Computed values

Calculations on ordered Sn<sub>0.5</sub>Si<sub>0.5</sub>O<sub>2</sub> (F-43m) with HSE06 yield a calculated band gap of 4.62 eV. Calculations on SnZrGeSi<sub>3</sub>N<sub>8</sub> (R3m) (+2.4% strain along [0001], no Poisson relaxation) with PBEsol yield a hole eff. mass (directional harmonic avg.) of 0.341 m_e, an energy relative to the unstrained structure of 6.132 meV atom⁻¹ and a σ (uniaxial, tension positive) of 7.619 GPa. With LDA, we obtain for ordered In<sub>0.75</sub>Ga<sub>0.25</sub>P (R3m) (+1.5% axial strain in the [0001] direction) a hole eff. mass (directional harmonic avg.) of 0.117 m_e. With MACE-MPA-0 (machine-learned potential), we obtain for Pb<sub>2</sub>TiZrO<sub>6</sub> (lead titanium zirconium oxide) (P4/mmm) (remark: without LO-TO splitting) a highest-frequency Γ mode without LO–TO splitting of 716 cm-1. With PBEsol, we obtain for ordered Ge<sub>2.5</sub>Si<sub>1.5</sub>C (R3m) (+1.5% biaxial strain parallel to (0001)) a D(E) averaged from about 0.2 eV below to about 0.2 eV above E<sub>F</sub> of 0.117 states/eV per atom and a mean in-plane stress (negative in compression) of 2.429 GPa. Calculations on α-SnO (P4/nmm) (-0.75% biaxial strain in the (001) plane) with PBE+D3 yield a volume per atom of 18.4 Å³/atom. Experiment gives unstrained SnO (P4/nmm) a volume of 17.48 Å³/atom (diffraction). With PBEsol, we obtain for CsYHgSe<sub>3</sub> (cesium yttrium mercury selenide) (Cmcm) a volume per atom of 30.5 Å³/atom. Experimentally, CsYHgSe3 (Cmcm) has a volume of 30.65 Å³/atom (153 K, diffraction). Calculations on GaAlCO (R3m) (at 5 GPa) with PBEsol yield a calculated band gap of 0.00 eV. With PBEsol, we obtain for NaLaZr<sub>2</sub>O<sub>6</sub> (sodium lanthanum zirconium oxide) (P4/mmm) a Voigt–Reuss–Hill shear modulus of 77.58 GPa, a Young's modulus E in the Hill approximation of 201.7 GPa, an elastic constant C<sub>11</sub> of 311.9 GPa, an elastic constant C<sub>12</sub> of 65.53 GPa and an elastic constant C<sub>13</sub> of 105.7 GPa. Calculations on Sn<sub>4</sub>S<sub>2</sub>SeTe (Pm) with LDA yield a hole eff. mass (directional harmonic avg.) of 0.815 m_e. Calculations on Pb6Zn2S3Se5 (Pm) with PBEsol yield a CBM effective mass of 0.30 m_e. With vdW-DF-cx, we obtain for Co<sub>7</sub>Ti<sub>4</sub>Ge<sub>3</sub>Si<sub>3</sub> (R3m) (at 4 GPa) a D(E) averaged from about 0.4 eV below to about 0.4 eV above E<sub>F</sub> of 0.718 states/eV per atom. With PBEsol, we obtain for Y<sub>6</sub>GaAlN<sub>8</sub> (yttrium gallium aluminum nitride) (C2/m) an incompressibility of 179 GPa. With PET-MAD-S 1.6 (machine-learned potential), we obtain for RbGaF<sub>4</sub> (rubidium gallium fluoride) (I-4m2) an elastic constant C<sub>44</sub> of 13.60 GPa. Calculations on a 2D sheet of TiZrSe<sub>3</sub>Te with PBE (remark: doubtful) yield a workfunction of 5.03 eV. Calculations on AgRu3Si2 (P6/mmm) with SCAN (remark: doubtful) yield a D(E) averaged from about 0.2 eV below to about 0.2 eV above E<sub>F</sub> of 0.678 states/eV per atom.